Calculated properties

Experimentally, Bi3S3O2 (I4/mmm) has a volume of 20.31 Å³/atom (diffraction). According to PET-OMat-S+D3(BJ) (machine-learned potential), Bi3S3O2 (I4/mmm) has a cell volume per atom of 20.4 Å^3/atom.
According to PET-OMAD-S (machine-learned potential), Ca3Al2Te6 (R3) has a cell volume per atom of 36.7 Å^3/atom.
At the rev-vdW-DF2 level, monoclinic HgLi2SiS3Te (No. 8) shows a cell volume per atom of 23.0 Å^3/atom.
Experiment gives LiKTe (P4/nmm) a volume of 30.12 Å³/atom (diffraction). At the PET-OMAD-S (machine-learned potential) level, orthorhombic LiKTe (No. 62) shows a cell volume per atom of 28.1 Å^3/atom.
According to r2SCAN, rhombohedral In7N2P4As (No. 160) has a cell volume per atom of 23.0 Å^3/atom.
According to r²SCAN+SOC, rhombohedral Sn4PdCo2 (No. 166) (+2.25% biaxial strain in the (0001) plane) has a cell volume per atom of 19.3 Å^3/atom.
Experiment gives unstrained MnSe2 (Pa-3) a volume of 22.02 Å³/atom (diffraction). According to optB86b-vdW, 1T-MnSe2 (No. 164) (+0.75% biaxial strain in the (0001) plane) has a cell volume per atom of 20.0 Å^3/atom.
According to PBEsol, orthorhombic In4N3Sb (No. 25) has a cell volume per atom of 18.9 Å^3/atom.
At the HSE06 level, orthorhombic Ni5Ti (No. 65) (-1% uniaxial strain along [001]) shows a cell volume per atom of 11.0 Å^3/atom.
At the r2SCAN level, tetragonal InCd2KSe4 (No. 121) (+2% biaxial strain in the (001) plane) shows a cell volume per atom of 30.3 Å^3/atom.
At the PBEsol level, monoclinic GaLaSe2 (No. 4) (at 2 GPa) shows a cell volume per atom of 23.2 Å^3/atom.
According to LDA, cubic IrRuZrSc (No. 216) has a cell volume per atom of 16.2 Å^3/atom.
According to BEEF-vdW, rhombohedral CoRu3La2 (No. 166) has a cell volume per atom of 18.7 Å^3/atom.
At the rVV10 level, monoclinic CdNb2Cl6 (No. 12) shows a cell volume per atom of 22.6 Å^3/atom.
According to r²SCAN+D3(BJ)-ATM, tetragonal Au4Ti (No. 87) (+0.8% biaxial strain in the (110) plane) has a cell volume per atom of 16.9 Å^3/atom.
According to TM, AlBN2 (R3m) (at 4.5 GPa) has a cell volume per atom of 8.0 Å^3/atom.